Simulation summary

[PBEsol] Mg2ZnO3 [C2/m, #12], (001)-plane biaxial strain: -3%: E(ε) − E(0) = 19.56 meV per atom, ⟨σ∥⟩ (tension positive) = -11.38 GPa
[PBEsol] Ca2ScNbO6 [I4/m, #87]: volume = 12.2 A^3/atom
[PBE] Tl2ClBr [P4/mmm, #123]: formation energy per atom = -0.95 eV/atom
[r²SCAN] HfZrWC [P-6m2, #187]: volume = 16.4 A^3/atom
[PBE] Hf3TiO8 [Pmm2, #25]: formation energy per atom = -3.35 eV/atom
[MACE-MPA-0+D3(BJ) (machine-learned potential)] WMo2S6 [Cm, #8], [010] axis strained uniaxially by -0.75%: volume = 17.5 A^3/atom
[PBE] InGaPAs [R3m], -2% biaxial strain in the (0001) plane: theoretical direct band gap = 0.231 eV
[PBE0@PBE] SnGeHf2O6, sheet (remark: doubtful): CBM depth below vacuum = 1.89 eV
[LDA] potassium bifluoride [I4/mcm, #140], (110)-plane biaxial strain: -1.2% (remark: without LO-TO splitting): highest phonon wavenumber at q = 0 (without LO–TO splitting) = 1774 cm^-1; vs measured: unstrained KHF2 (I4/mcm): highest zone-centre phonon 1450 cm⁻¹ (infrared absorption between 90 and 293 K)
[LDA] chromium thiophosphate, ultrathin sheet: CBM depth below vacuum = 5.02 eV
[PBE] FeCo2Ni [P4/mmm, #123]: magnetic moment per atom = 1.53 μB per atom
[PET-OMat-S (machine-learned potential)] SnSi2Ge3 [I-4m2, #119], biaxially strained by +3% in the (001) plane, cell otherwise fixed: min. optical phonon freq. at Γ (imag. as negative) = 65.28 cm^-1
[PBEsol] barium zirconium sulfide [P6_3/mmc, #194]: formation energy per atom = -1.83 eV/atom
[PBEsol] BaSrHf2O6 [Fm-3m, #225] (remark: doubtful): directionally averaged hole effective mass (harmonic mean) = 1.214 mₑ
[LDA] PbSnZnS3 [P3m1, #156] (remark: doubtful: it includes the strain energy of another functional's geometry): formation energy per atom = -0.55 eV/atom
[LDA] Y2O3 [R-3m]: volume = 20.4 A^3/atom; vs measured: Y2O3 (Ia-3): volume 14.91 Å³/atom (diffraction)
[r²SCAN] LuBa2Cu3O6 [P4/mmm], -1% biaxial strain in the (110) plane: volume = 14.3 A^3/atom; vs measured: unstrained LuBa2Cu3O6 (P4/mmm): volume 14.55 Å³/atom (diffraction)
[optB88-vdW] CuPS2 [Pnma, #62] (remark: doubtful: it includes the strain energy of another functional's geometry): formation energy per atom = -0.22 eV/atom
[HSE06@PBE] MgCd2HgS4 [Cm, #8]: theoretical direct band gap = 2.070 eV
[GFN1-xTB (tight binding)] W4SSe6Te [Cm, #8], biaxially strained by -2.25% in the (100) plane, cell otherwise fixed (remark: doubtful): conduction-band effective mass = 0.47 mₑ
[rev-vdW-DF2] WSeTe [P-6m2, #187]: conduction-band effective mass = 0.46 mₑ
[SevenNet-0 (machine-learned potential)] Pb5SiC2 [P3m1]: volume = 24.2 A^3/atom
[rSCAN] AgBiSeTe [R3m, #160], (11-20)-plane biaxial strain: +2.4%: directionally averaged hole effective mass (harmonic mean) = 0.308 mₑ
[WC] 1T-hafnium diselenide, (0001)-plane biaxial strain: -1.5%: theoretical VBM–CBM gap = 0.00 eV; vs measured: unstrained HfSe2 (P-3m1): band gap 1.1 eV
[LDA] MoSSe [P-3m1, #164]: theoretical VBM–CBM gap = 0.51 eV; vs measured: MoSSe (P3m1): optical gap 1.68 eV (film, 1 layer, photoluminescence)
[PBE] NbWS3Se, ultrathin sheet (remark: doubtful): workfunction = 5.83 eV
[PBE+D3(BJ)] Zn2SeTe [Pmn2_1, #31]: energy relative to the P3m1 ordering = -7.127 meV per atom
[Stillinger-Weber (force field)] wurtzite GaN [P63mc], +3% biaxial strain in the (0001) plane, other dimensions held: E(ε) − E(0) = 30.76 meV per atom, ⟨σ∥⟩ (tension positive) = 13.61 GPa
[PBE] CuAlCr4S8 [F-43m, #216], (111)-plane biaxial strain: -2%: magnetic moment per atom = 0.85 μB per atom
[PBEsol] LaScB2Te6 [R-3, #148]: theoretical direct band gap = 1.077 eV
[PBE] MnFe2 [P-3m1], -1.5% biaxial strain in the (0001) plane: volume = 10.2 A^3/atom
[MACE-MPA-0 (machine-learned potential)] strontium aluminum niobate [P4/mmm, #123]: formation energy per atom = -3.05 eV/atom